Simulation summary

[DFT-HSE06] Cu2WO4 (P-1): mean atomic volume = 14 Å3/atom [measured: Cu2WO4 (P1): volume 12.58 Å³/atom (diffraction)]
[DFT-r2SCAN] orthorhombic Li₄Th₃Si₄ (Immm): D_calc = 6.42 g cm⁻³, E_hull (compound itself excluded from the hull) = -15 meV/atom, cohesive energy = 4.44 eV atom⁻¹, DOS at the Fermi level = 0.36 per eV per atom
[DFT-r2SCAN] hexagonal SmMn₆Sn₆(101̄0) slab (P6/mmm): surface energy σ = 0.9 J m-2
[DFT-HSE06] Ba2W2N5 (C2/m): theoretical direct gap Eg^dir = 0.90 eV, D_calc = 7.83 g cm⁻³, E_hull (compound itself excluded from the hull) = -7 meV/atom
[r2SCAN+rVV10] In2Sn3Bi2 (Pnnm): theoretical bandgap = 0.0 eV
[DFT-r2SCAN] K2Nb5O9 (P4/mmm): compression modulus = 197 GPa
[r2SCAN+rVV10] monoclinic CsSn₆Te₈ (C2/m): theoretical bandgap = 0.0 eV
[optB86b-vdW] orthorhombic SrCaSi (Pnma): D_calc = 2.93 g cm⁻³, E_hull (compound itself excluded from the hull) = -18 meV/atom
[DFT-r2SCAN] L12 TiIr₃(110) slab: surface energy σ = 3.0 J m-2
[DFT-r2SCAN] rhombohedral HgGa₄As₄Se (R3m): compression modulus = 67 GPa
[DFT-HSE06] orthorhombic KHgI₃ (Pna2₁): theoretical direct gap Eg^dir = 2.88 eV, bandgap calculated with spin–orbit coupling (SOC) = 2.60 eV
[DFT-r2SCAN] tetragonal Y₅Mg₄Ru₄ (I4/mmm), spin-orbit: if heavy: electrical resistivity of a square nanowire 8 nm wide at room temperature (r2SCAN, with any SOC correction) = 16.1 μΩ·cm
[r2SCAN+rVV10] tetragonal MgCdSn₂As₄(101) slab (I4̄) (remark: may be polar): surface energy σ = 0.9 J m-2
[Meep, on r2SCAN] hexagonal Ru₃Ir (P6₃/mmc): contrast of the reticle's dense line/space pattern = 91.4 %, mask-induced best-focus difference between two pitches = 15.7 nm
[Boltzmann equation in r2SCAN, with Cd's mass set to 65.4] wurtzite CdS (P6₃mc), temperature: 300, mass of: Cd, mass: 65.4: wave-like tunneling fraction of the lattice thermal conductivity at room temperature from the Boltzmann transport equation in r2SCAN with the mass of one element altered = 0.39 %, relative weight of four-phonon processes in the scattering of heat-conducting phonons at room temperature after changing the mass of one atomic species (r2SCAN Boltzmann transport) = 38.7 %, mean free path above which phonons carry half of the heat at room temperature (Boltzmann transport equation, r²SCAN, altered mass for one element) = 137.2 nm, lattice thermal conductivity along the a axis at room temperature from the Boltzmann transport equation in r2SCAN with the atomic mass of one element changed = 15.11 W/m·K, κl,b (300 K, BTE, r2SCAN, mass substitution on one element) = 15.11 W/m·K, c-axis lattice thermal conductivity at room temperature from the Boltzmann transport equation in r2SCAN with the atomic mass of one element altered = 16.82 W/m·K
[DFT-r2SCAN] orthorhombic Ca₂Al₂O₅ (Ima2): κL along the highest-κ direction at 600 K (r2SCAN, BTE) = 3.53 W/m·K
[DFT-r2SCAN] tetragonal KAgSe (P4/nmm): shear modulus = 14 GPa, modulus of elasticity = 37 GPa
[Meep, on r2SCAN with the gap of HSE06] RuSbO4 (I41md): extinction ratio of the wire-grid polariser at a wavelength of 248 nm = 13.0 dB, wire-grid transmittance T at λ = 248 nm = 61 %
[r2SCAN+U] Mg2Nb2VO8 (C2/c): total magnetic moment per atom = 0.0 Bohr magnetons per atom
[r2SCAN+rVV10] Ba2Mg(BO3)2 (R-3m): total magnetic moment per atom = 0.0 Bohr magnetons per atom
[DFT-r2SCAN] cubic CaNi₇O₁₂ (Im3̄): mean atomic volume = 9 Å3/atom
[strained cells' levels (r2SCAN, without spin-orbit coupling)] tetragonal MgZnSi₂As₄ (I4̄), temperature: 600, bands: hse06, carriers: holes, doping: 19: valence-band deformation potential = 1.7 eV
[DFT-r2SCAN] PuNi3-type YIr₃(101̄4) slab: E_vac − EF = 3.7 eV
[DFT-HSE06] Mg5VN5 (Pbcm): theoretical direct gap Eg^dir = 3.03 eV
[DFT-r2SCAN] CoNi4Be (P4/mmm), (103) surface: E_vac − EF = 5.0 eV
[r2SCAN, with independent particles] tetragonal Mo₄N₃ (I4/mmm): film extinction coefficient at 193 nm = 1.86, n (film, λ = 193 nm) = 1.65
[DFT-r2SCAN] Sc5Zn2Sb (I4/mcm): heat of formation = -0.5 eV atom⁻¹
[DFT-r2SCAN] tetragonal Y₂Os₅P₂ (P4/mmm): compression modulus = 204 GPa
[r2SCAN+rVV10] tetragonal Ga₂SiS (I4̄2d): compression modulus = 71 GPa
[r2SCAN, with independent particles] orthorhombic Mn₃Fe₁₃ (Amm2): film extinction coefficient at 193 nm = 1.65, n (film, λ = 193 nm) = 1.05
[DFT-HSE06] rhombohedral SbSiTe₃ (R3̄): theoretical bandgap = 1.0 eV [measured: band gap 0.6 eV (powder, optical absorption edge)]
[G0W0 with spin-orbit coupling] orthorhombic InAl₂N₃ (Cmc2₁): theoretical bandgap = 3.9 eV